Calculated properties

When NaFe₃(SO₄)₂(OH)₆ in C2 is calculated with r2SCAN+U, the highest phonon frequency is 3604 cm-1, the highest longitudinal phonon frequency at gamma is 3599 cm-1, the mean phonon frequency is 727 cm-1, the Debye temperature of the mean phonon frequency is 1394 K, the widest phonon gap is 2300 cm-1 and the zero point energy is 135.2 meV/atom.

We ran r2SCAN+rVV10 on Bi3AsTe6 in R3m and found that its highest phonon frequency is 176 cm-1, its highest longitudinal phonon frequency at gamma is 176 cm-1, its mean phonon frequency is 85 cm-1, its Debye temperature of the mean phonon frequency is 163 K, its widest phonon gap is 0 cm-1 and its zero point energy is 15.8 meV/atom.

When SrBi₂Ta₂O₉ in Cmc2₁ is calculated with r2SCAN+rVV10, the highest phonon frequency is 952 cm-1.

When EuCdB5O10 in P21/c is calculated with DFT-r2SCAN, the highest phonon frequency is 1437 cm-1, the mean phonon frequency is 602 cm-1, the Debye temperature of the mean phonon frequency is 1156 K, the widest phonon gap is 126 cm-1, the zero point energy is 112.0 meV/atom and the isochoric specific heat at 298 K is 0.492 J/(g K).

We ran DFT-r2SCAN on MnCu₇ in Fm3̄m and found that its highest phonon frequency is 275 cm-1, its mean phonon frequency is 168 cm-1, its Debye temperature of the mean phonon frequency is 322 K, its widest phonon gap is 0 cm-1, its zero point energy is 31.3 meV/atom and its isochoric specific heat at 298 K is 0.376 J/(g K).

We ran DFT-r2SCAN on Sr₂Sb₂O₅ in Pnma and found that its highest phonon frequency is 732 cm-1, its highest longitudinal phonon frequency at gamma is 732 cm-1, its mean phonon frequency is 279 cm-1, its Debye temperature of the mean phonon frequency is 535 K, its widest phonon gap is 152 cm-1 and its zero point energy is 51.9 meV/atom.

When LuCuS2 in P3m1 is calculated with DFT-r2SCAN, the highest phonon frequency is 360 cm-1, the highest longitudinal phonon frequency at gamma is 360 cm-1, the mean phonon frequency is 184 cm-1, the Debye temperature of the mean phonon frequency is 354 K, the widest phonon gap is 51 cm-1 and the zero point energy is 34.3 meV/atom.

When MnTh6Cl15 in Im-3m is calculated with r2SCAN+rVV10 (remark: has imaginary modes; may be too low, without LO-TO splitting), the highest phonon frequency is 257 cm-1.

When CrI₃ in C2/m is calculated with r2SCAN+U+rVV10, the highest phonon frequency is 257 cm-1, the highest longitudinal phonon frequency at gamma is 255 cm-1, the mean phonon frequency is 119 cm-1, the Debye temperature of the mean phonon frequency is 228 K, the widest phonon gap is 82 cm-1 and the zero point energy is 22.1 meV/atom.

When ThAgPO in P4/nmm is calculated with DFT-r2SCAN (remark: may be too low, without LO-TO splitting), the highest phonon frequency is 563 cm-1.

We ran DFT-r2SCAN on Heusler Pd₂HfAl and found that its highest phonon frequency is 266 cm-1, its mean phonon frequency is 134 cm-1, its Debye temperature of the mean phonon frequency is 257 K, its widest phonon gap is 82 cm-1, its zero point energy is 24.9 meV/atom and its isochoric specific heat at 298 K is 0.228 J/(g K). Experiment gives it a Debye temperature of 177 K (cubic Heusler, calorimetric, heat capacity).

When SrZnVF₆ in P312 is calculated with r2SCAN+U, the highest phonon frequency is 486 cm-1, the highest longitudinal phonon frequency at gamma is 486 cm-1, the mean phonon frequency is 247 cm-1, the Debye temperature of the mean phonon frequency is 474 K, the widest phonon gap is 46 cm-1 and the zero point energy is 46.0 meV/atom.

When Ba2GdMoO6 in C2/m is calculated with r2SCAN+U, the highest phonon frequency is 788 cm-1, the mean phonon frequency is 269 cm-1, the Debye temperature of the mean phonon frequency is 517 K, the widest phonon gap is 76 cm-1, the zero point energy is 50.1 meV/atom and the isochoric specific heat at 298 K is 0.337 J/(g K).

We ran r2SCAN+rVV10 on Cs₂ZrSe₃ in Cmcm and found that its highest phonon frequency is 308 cm-1, its highest longitudinal phonon frequency at gamma is 308 cm-1, its mean phonon frequency is 110 cm-1, its Debye temperature of the mean phonon frequency is 211 K, its widest phonon gap is 20 cm-1 and its zero point energy is 20.4 meV/atom.

We ran r2SCAN+rVV10 on CuPS₄ in C2/c and found that its highest phonon frequency is 631 cm-1 and its highest longitudinal phonon frequency at gamma is 631 cm-1.

When matlockite-type PbBrF is calculated with DFT-r2SCAN, the highest phonon frequency is 342 cm-1, the highest longitudinal phonon frequency at gamma is 341 cm-1, the mean phonon frequency is 119 cm-1, the Debye temperature of the mean phonon frequency is 227 K, the widest phonon gap is 29 cm-1 and the zero point energy is 22.0 meV/atom.

We ran r2SCAN+rVV10 on In₂Te₅ in C2/m and found that its highest phonon frequency is 206 cm-1.

We ran r2SCAN+rVV10 on BaAl₂SnS₆ in C2/c and found that its highest phonon frequency is 509 cm-1, its highest longitudinal phonon frequency at gamma is 509 cm-1, its mean phonon frequency is 231 cm-1, its Debye temperature of the mean phonon frequency is 443 K, its widest phonon gap is 36 cm-1 and its zero point energy is 42.9 meV/atom.

When Ba₅Nb₃O₃F₂₀ in P6₃/m is calculated with DFT-r2SCAN, the highest phonon frequency is 919 cm-1, the highest longitudinal phonon frequency at gamma is 917 cm-1, the mean phonon frequency is 264 cm-1, the Debye temperature of the mean phonon frequency is 507 K, the widest phonon gap is 316 cm-1 and the zero point energy is 49.1 meV/atom.

We ran r2SCAN+rVV10 on Mo₂Te₃Se in P6̄m2 and found that its highest phonon frequency is 334 cm-1, its mean phonon frequency is 169 cm-1, its Debye temperature of the mean phonon frequency is 323 K, its widest phonon gap is 0 cm-1, its zero point energy is 31.4 meV/atom and its isochoric specific heat at 298 K is 0.215 J/(g K).

When Re₃P₄ in C2/m is calculated with DFT-r2SCAN, the highest phonon frequency is 458 cm-1, the mean phonon frequency is 260 cm-1, the Debye temperature of the mean phonon frequency is 498 K, the widest phonon gap is 24 cm-1, the zero point energy is 48.3 meV/atom and the isochoric specific heat at 298 K is 0.221 J/(g K).

We ran DFT-r2SCAN on BiPdSbO₆ in P3̄1c and found that its highest phonon frequency is 668 cm-1, its mean phonon frequency is 359 cm-1, its Debye temperature of the mean phonon frequency is 689 K, its widest phonon gap is 127 cm-1, its zero point energy is 66.8 meV/atom and its isochoric specific heat at 298 K is 0.319 J/(g K).

We ran r2SCAN+rVV10 on Cs₂CeCl₆ in P3̄m1 and found that its highest phonon frequency is 304 cm-1, its highest longitudinal phonon frequency at gamma is 304 cm-1, its mean phonon frequency is 120 cm-1, its Debye temperature of the mean phonon frequency is 230 K, its widest phonon gap is 97 cm-1 and its zero point energy is 22.3 meV/atom.

We ran DFT-r2SCAN on SrMg₂O₃ in Immm and found that its highest phonon frequency is 679 cm-1, its highest longitudinal phonon frequency at gamma is 679 cm-1, its mean phonon frequency is 344 cm-1, its Debye temperature of the mean phonon frequency is 660 K, its widest phonon gap is 0 cm-1 and its zero point energy is 64.0 meV/atom.